Within r²SCAN, In2GaAl2P5 (R3m) (at 1 GPa) is found to have a cell length a of 3.971 Å, a c lattice constant of 48.83 Å, a crystal density of 3.797 g/cm^3, a nearest-neighbor distance averaged over all atoms of 2.401 Å and an average distance from the P site to its 4 nearest neighbors of 2.437 Å. MnGaP₂O₈ (C2, No. 5) was studied in r²SCAN (remark: doubtful), where its hole effective mass (harmonic mean over directions) equals 3.576 m₀. Within r²SCAN, ordered Cd₀.₇₅Hg₀.₂₅S₀.₂₅Te₀.₇₅ (P3m1, No. 156) is found to have a cell length a of 4.524 Å, a c lattice constant of 14.77 Å, a crystal density of 6.042 g/cm^3, a nearest-neighbor distance averaged over all atoms of 2.728 Å, a shortest Hg–neighbor distance in the first coordination shell of 2.813 Å and a maximum first-shell bond length around mercury of 2.832 Å. Within r²SCAN, emplectite (CuBiS₂) ([001] axis strained uniaxially by -2.4%) (remark: without LO-TO splitting) is found to have a highest optical phonon frequency at Γ of 322 cm^-1. ordered CsLi₂As₀.₅Sb₀.₅ (Pmm2, No. 25) was studied in HSE06, where its theoretical band gap equals 1.39 eV. Within PBEsol on HSE06 bands+SOC, Al2PSb (P3m1) (+3% biaxial strain in the (0001) plane) is found to have a direction-averaged μ_e at 300 K of 1511 cm²/Vs, an electron mobility at 300 K averaged over directions in the strained plane of 1612 cm²/Vs, an out-of-plane electron mobility at 300 K under in-plane strain of 1308 cm²/Vs, an orientation-averaged mobility of holes at 300 K of 475.2 cm²/Vs, an average hole mobility in the strained plane at 300 K of 642.9 cm²/Vs and a hole mobility μ_h normal to the plane of strain at 300 K of 139.7 cm²/Vs. LaAlTa₂O₈ (P2/m, No. 10) was studied in r2SCAN+rVV10, where its theoretical lowest direct bandgap equals 2.975 eV. AgAlO₂ (I4̄2d, No. 122) was studied in r²SCAN, where its V/N equals 12.7 A^3/atom. Experimentally, AgAlO2 (P63/mmc) has a volume of 11.09 Å³/atom (diffraction). Within r²SCAN, Yb₆NbO₁₂ (R3̄, No. 148) (same cell size and shape as Y₆NbO₁₂) is found to have a nearest-neighbor distance averaged over all atoms of 2.123 Å and an average distance from the Yb site to its 7 nearest neighbors of 2.332 Å. SrAgO₂ (P4/mmm, No. 123) (+1.6% strain along the [001] axis, no transverse cell relaxation) was studied in BEEF-vdW (remark: without LO-TO splitting), where its highest optical phonon frequency at Γ equals 511 cm^-1. Within r²SCAN, Cs₂K₂CdP₂ (R3̄m, No. 166) is found to have a theoretical band gap of 1.03 eV. Within GGA-PBEsol, CdNi₂AuN (P4/mmm, No. 123) is found to have an enthalpy of formation of 0.14 eV per atom.